Calculated properties

Formula  Space group  Case  Functional  Remark  Result  experiment
Al$_5$LaNi$_2$  Immm, no. 71  (010) face, d$_{slab}$ = 14.0 Å  HSE06 hybrid DFT  -  work function Φ 4.0 eV  -
Na2FeSe2  Ibam  neutral Se vacancy, 30-atom cell, from the pure elements  r2SCAN meta-GGA  not the ground state  ΔE$_f$ 3.6 eV  -
BaIrNiZn  R3m, no. 160  (11$\bar{2}$0) face, d$_{slab}$ = 6.4 Å  r2SCAN meta-GGA  doubtful: the cells may differ in a second way, such as a distortion that only some of them made, so their differences needn't come from the stated change  E$_{surf}$ 1.1 J m⁻²  -
MoO$_6$TiV  P4$_2$nm, no. 102  (100) face, d$_{slab}$ = 9.4 Å  DFT (PBEsol)  -  E$_{surf}$ 0.8 J m⁻²  -
Ge$_3$SSe$_3$Sn  Pm, no. 6  -  DFT (PBEsol)  -  theoretical band-gap energy 0.0 eV  -
GeIn$_2$MgO$_6$  R3, no. 146  neutral In-site vacancy (site 2 of 2), 40-atom host supercell, chemical potentials taken from the elemental phases  r²SCAN+D3(BJ)-ATM  -  ΔE$_f$ 9.5 eV  -
CsRbZn2P2  P-3m1  (11-20) surface, 4.1 Å film  DFT-LDA  -  EA 1.7 eV  -
Al$_2$NP  P3m1, no. 156  neutral N-site vacancy (site 1 of 2), 32-atom supercell  r2SCAN meta-GGA  doubtful  net μ$_{spin}$ per cell 1 μB  -
I$_2$In  -  (001)-oriented slab, thickness of about 11 Å, with substitution of the outermost I by Br  r2SCAN meta-GGA  -  VBM depth below vacuum 6.4 eV  -
Ag$_2$AlS$_4$Tl  I$\bar{4}$, no. 82  -  r2SCAN meta-GGA  -  V/N 23 Å³ per atom  -
BCo$_6$Ge$_2$  P$\bar{6}$2m, no. 189  Si at the Ge position, 1/6 substitution  DFT (PBEsol)  -  substitution energy -0.9 eV  -
BiISe  Pnma, no. 62  (010) face, d$_{slab}$ = 4.2 Å  DFT-LDA  doubtful: it includes the strain energy of another functional's geometry  E$_{surf}$ 0.3 J m⁻²  -
Ni$_2$Pt$_2$W  C2/m, no. 12  neutral Ni-site vacancy, 30-atom host supercell, chemical potentials taken from the elemental phases  DFT-LDA  doubtful: it includes the strain energy of another functional's geometry  ΔE$_f$ 2.1 eV  -
VO2  I41/amd  -  r2SCAN meta-GGA  -  V/N 11 Å³ per atom  VO2 (P21/c): volume 9.79 Å³/atom (diffraction)
IrAu2Zn5  I4/mmm  (100) surface, 10.0 Å film  DFT (PBEsol)  doubtful: the cells may differ in a second way, such as a distortion that only some of them made, so their differences needn't come from the stated change  E$_{surf}$ 1.3 J m⁻²  -
AcBr$_2$I  Cmcm, no. 63  -  HSE06 hybrid DFT  -  m$_e$* 0.62 m_e  -